Simulation summary

With DFT-HSE06, we obtain for ordered In0.6Ga0.2Al0.2As (Cm) a volume per atom of 26.1 A^3/atom.

Calculations on GaO4ScZn (R3m) with DFT-r2SCAN yield a volume per atom of 11.3 A^3/atom.

With SevenNet-l3i5 (machine-learned potential), we obtain for Ba2Cd4P2SbAs (I4mm) a volume per atom of 32.3 A^3/atom.

With DFT-r2SCAN, we obtain for ordered Si0.375Ge0.625 (Pmm2) a volume per atom of 21.7 A^3/atom.

Calculations on ordered Ag2ZnSn0.5Ge0.5S4 (P1) with PET-OMat-S (machine-learned potential) yield a volume per atom of 22.9 A^3/atom.

With DFT (LDA), we obtain for Al2Se4Zn (P-42m) (ε_[110] = +1.5%, uniaxial) a volume per atom of 22.9 A^3/atom. In the lab, unstrained Al2Se4Zn (I-4) shows a volume of 23.58 Å³/atom (diffraction).

With DFT-HSE06, we obtain for AsCTi2 (P6_3/mmc) a volume per atom of 13.0 A^3/atom.

Calculations on ordered V2Te0.5Se0.5 (Imma) with rVV10 yield a volume per atom of 17.9 A^3/atom.

Calculations on CSi3 (Pmmn) with GFN1-xTB (tight binding) yield a volume per atom of 16.1 A^3/atom.

Calculations on B2 GaRu (Pm-3m) with DFT-r2SCAN yield a volume per atom of 13.5 A^3/atom. When it is measured, the volume is 13.64 Å³/atom (diffraction).

With DFT-HSE06, we obtain for ordered Ta0.5Nb0.5As1.25P0.75 (P1) a volume per atom of 17.1 A^3/atom.

Calculations on Al2CTe (I-42d) with optB88-vdW yield a volume per atom of 19.0 A^3/atom.

With DFT-PBEsol, we obtain for K2NaInF6 (Fm-3m) a volume per atom of 15.8 A^3/atom.

With DFT-r2SCAN, we obtain for Hf2N3Y (P-3m1) (ε_[0001] = -2%, uniaxial) a volume per atom of 12.3 A^3/atom.

Calculations on CSi7 (Amm2) (under biaxial strain of -3% in the (010) plane) with DFT-PBEsol yield a volume per atom of 16.6 A^3/atom.

With MS0, we obtain for As2SSc3 (P-3m1) a volume per atom of 19.8 A^3/atom.

Calculations on Ag2Cu3Pt (P-3m1) with DFT-r2SCAN yield a volume per atom of 14.2 A^3/atom.

With SCAN, we obtain for NaMgP (P-6m2) a volume per atom of 23.8 A^3/atom.

With WC, we obtain for HgLi2SiTe4 (I-42m) a volume per atom of 30.4 A^3/atom.

Calculations on ordered ZnSe0.5S0.5 (P-4m2) (2:2 superlattice) with vdW-DF-C09 yield a volume per atom of 21.5 A^3/atom.

Calculations on CGe3Si2 (Imm2) (at a pressure of 5 GPa) with LAK yield a volume per atom of 17.8 A^3/atom.

Calculations on Au5Rh3Ta4 (Cm) with DFT (LDA) yield a volume per atom of 15.8 A^3/atom.

Calculations on AsIn6NP4 (R3) (under biaxial strain of +2% in the (0001) plane) with SevenNet-l3i5+D3(BJ) (machine-learned potential) yield a volume per atom of 24.4 A^3/atom.

With DFT-r2SCAN, we obtain for InO6YZn3 (R3m) a volume per atom of 13.3 A^3/atom.

Calculations on Lu2Al2GaN5 (R-3m) with DFT-PBEsol yield a volume per atom of 10.5 A^3/atom.

Calculations on ZrNi6Al (P4/mmm) with MACE-MPA-0 (machine-learned potential) yield a volume per atom of 12.3 A^3/atom.

Calculations on SnBi2Se2Te2 (R3m) (-0.8% biaxial strain in the (0001) plane) with rVV10 yield a volume per atom of 32.4 A^3/atom.

Calculations on AuS (C2/m) (under biaxial strain of -2.25% in the (100) plane) with DFT (LDA) (remark: doubtful: it relaxed to a cell whose proportions differ from the given one's by over 8%) yield a volume per atom of 19.0 A^3/atom.

With DFT-PBEsol, we obtain for Ba3CaTe4 (Cmmm) a volume per atom of 39.2 A^3/atom.

With PET-MAD-S 1.6 (machine-learned potential), we obtain for LaBi2O4Br (P4/mmm) a volume per atom of 18.6 A^3/atom.

With EAM (force field), we obtain for Au3Ti (Pm-3m) a volume per atom of 17.5 A^3/atom.

Calculations on Al2InP2Sb (Cm) (ε_[100] = +1.2%, uniaxial) with PET-OMat-S (machine-learned potential) yield a volume per atom of 25.5 A^3/atom.